First-principles data

When rock-salt MgTe is calculated with r2SCAN-L, the median energy of the optical transitions is 4.675 eV.
When CaAsH (R3m) is calculated with r²SCAN, the formation energy is -0.82 eV per atom.
When rutile TiO₂ is calculated with TASK, the median energy of the optical transitions is 5.941 eV.
When orthorhombic ordered Si₀.₅Ge₀.₅O₂ (P222₁) (SL with (m, n) = (2, 2)) is calculated with r2SCANh, the calculated band gap is 6.24 eV.
We ran LDA on tetragonal ScTiGa (P4/nmm) and found that its density of states within about 0.4 eV of the Fermi level is 1.210 states/eV per atom and its largest spin moment on one atom is 0.041 μB.
When monoclinic LaAlTe₂ (Pm) is calculated with M11-L, the mean electron effective mass is 0.55 electron masses.
We ran EV93 on trigonal Mg₂HgAs₂ (P3m1) and found that its median energy of the optical transitions is 2.617 eV.
When tetragonal ordered Zn₀.₅Cd₀.₅S (P4/mmm) (SL with (m, n) = (3, 3)) is calculated with HSE03, the calculated band gap is 0.54 eV.
When orthorhombic Pt₂Pd₂Ni₂AlGa (Pmmm) (SL with (m, n) = (2, 2)) is calculated with OFR2, the net magnetic moment is 0.18 μB per atom.
When tetragonal ReAlSi (P4/nmm) is calculated with BLYP (remark: doubtful), the hole mass (harmonic mean over directions) is 0.305 m_e.
We ran LDA on HfZrCSe (P-6m2) and found that its density of states within about 0.4 eV of the Fermi level is 0.225 states/eV per atom.
We ran MACE-MPA-0 (machine-learned potential) on orthorhombic Co₃Cu (Imm2) and found that its shear modulus (Hill average) is 77.05 GPa, its Young's modulus (Hill average) is 202.1 GPa, its highest zone-centre vibration of the computed cell is 263.7 cm⁻¹, its Poisson's ratio (Hill average) is 0.312, its longitudinal speed of sound in a polycrystal is 5.610 km/s and its transverse speed of sound in a polycrystal is 2.934 km/s.
We ran TPSS on orthorhombic Ti₃Nb₃Si₂ (Pmm2) (SL with (m, n) = (1, 1)) and found that its reflectance at 589 nm is 57.71 %, its refractive index at 589 nm is 3.682, its extinction coefficient at 589 nm is 3.592, its refractive index at 193 nm is 1.587 and its extinction coefficient at 193 nm is 2.417.
When cubic LiRuNiGa (F4̄3m) is calculated with r²SCAN, the density is 8.126 g/cm³, the mean distance to the nearest neighbour is 2.503 Å, the lattice constant a is 5.782 Å and the mean distance from Ru to its 8 nearest neighbours is 2.503 Å.
We ran MACE-MPA-0 (machine-learned potential) on cubic LuVCo₄ (F4̄3m) and found that its formation energy is -0.10 eV per atom.
When rhombohedral Ta₂NbMo₃ (R3̄m) is calculated with r²SCAN, the volume is 17.3 Å³ per atom.
We ran PBEsol on cubic MnRhCoAl (F4̄3m) and found that its formation energy is -0.47 eV per atom.
When tetragonal LuScSe₄ (P4/nmm) (SL with (m, n) = (4, 4)) is calculated with PET-OMat-S (machine-learned potential), the formation energy is -1.36 eV per atom.
When tetragonal Ir₄CoPtNi₂ (P4̄m2) (SL with (m, n) = (2, 2)) is calculated with MS1, the density of states within about 0.4 eV of the Fermi level is 1.131 states/eV per atom.
We ran PBEsol on NiAs-type IrSn and found that its volume is 19.2 Å³ per atom. In experiments on IrSn (P63/mmc), the volume is 19.05 Å³/atom (diffraction).
We ran PBEsol on rhombohedral Lu₂NAs (R3̄m) and found that its volume is 17.1 Å³ per atom.
We ran LDA on tetragonal Fe₂Pt₂NiAuCu₂ (P4̄m2) (SL with (m, n) = (2, 2)) and found that its net magnetic moment is 0.93 μB per atom.
When monoclinic In₄SbAs₂P (Cm) (SL with (m, n) = (1, 1)) is calculated with PET-OMat-S (machine-learned potential), the shear modulus (Hill average) is 23.30 GPa, the Young's modulus (Hill average) is 59.87 GPa, the highest zone-centre vibration of the computed cell is 274.2 cm⁻¹, the Poisson's ratio (Hill average) is 0.285, the Vickers hardness (empirical estimate) is 3.518 GPa and the longitudinal speed of sound in a polycrystal is 3.868 km/s.
When monoclinic TiSnSe₂S₂ (Cm) (SL with (m, n) = (1, 1)) is calculated with r2SCAN+D3(BJ), the volume is 23.0 Å³ per atom.
When cubic NbCu₂ (Fd3̄m) is calculated with r²SCAN (remark: doubtful: a missing or small moment may come from starting with too little spin, or none), the net magnetic moment is 0.00 μB per atom.
When orthorhombic Pt₅Sn (Cmmm) is calculated with r²SCAN, the lattice constant a is 4.014 Å, the lattice constant b is 11.95 Å, the lattice constant c is 3.989 Å, the density is 18.99 g/cm³, the mean distance to the nearest neighbour is 2.802 Å and the mean distance from Sn to its 12 nearest neighbours is 2.824 Å.
When tetragonal MgMnSe₂ (P4/nmm) (SL with (m, n) = (4, 4)) is calculated with PBEsol (remark: not the ground state), the net magnetic moment is 1.16 μB per atom.
When CdCN2 (R-3m) is calculated with HSE03, the onset of strong absorption (10 per μm) is 5.001 eV, the reflectance at 589 nm is 12.02 %, the refractive index at 589 nm is 2.062, the extinction coefficient at 589 nm is 0.000, the refractive index at 193 nm is 2.048 and the extinction coefficient at 193 nm is 0.913.
When monoclinic Ag₄Si₂TeSSe₄ (Cm) (SL with (m, n) = (1, 1)) is calculated with r²SCAN, the volume is 24.8 Å³ per atom.
When trigonal ScTiCuAl₃ (P3m1) (SL with (m, n) = (1, 1)) is calculated with MACE-MPA-0 (machine-learned potential), the formation energy is -0.36 eV per atom.
When monoclinic Li₂Se₂AsPS₂ (Pm) (SL with (m, n) = (3, 3)) is calculated with PBEsol, the formation energy is -0.62 eV per atom.
We ran r²SCAN on orthorhombic TaTiSi₄ (F222) (SL with (m, n) = (1, 1)) and found that its volume is 14.2 Å³ per atom.